Calculated properties

In experiments on MgTiO3 (R-3), the volume is 10.26 Å³/atom (diffraction). At the hybrid DFT (HSE06) level, geikielite (MgTiO3) (R-3) shows a mean atomic volume of 10.2 Å3/atom.

According to DFT (r2SCAN), orthorhombic Ca₂Ag₂Al (#71) has a mean atomic volume of 23.9 Å3/atom.

At the DFT (r2SCAN) level, trigonal Ca₅Nb₄O₁₅ (#165) shows a mean atomic volume of 12.4 Å3/atom.

According to DFT (r2SCAN), orthorhombic La₄PdCu₃ (#25) has a mean atomic volume of 25.3 Å3/atom.

At the DFT (r2SCAN) level, orthorhombic UFeAl₂ (#63) shows a mean atomic volume of 17.0 Å3/atom.

According to DFT (r2SCAN), hexagonal calcium digermanide (#186) has a mean atomic volume of 23.4 Å3/atom.

According to DFT (r2SCAN), monoclinic Zn₂GeSiN₄ (#4) has a mean atomic volume of 10.8 Å3/atom.

At the DFT (r2SCAN) level, monoclinic Fe₅Ga₂Si (#12) shows a mean atomic volume of 12.3 Å3/atom.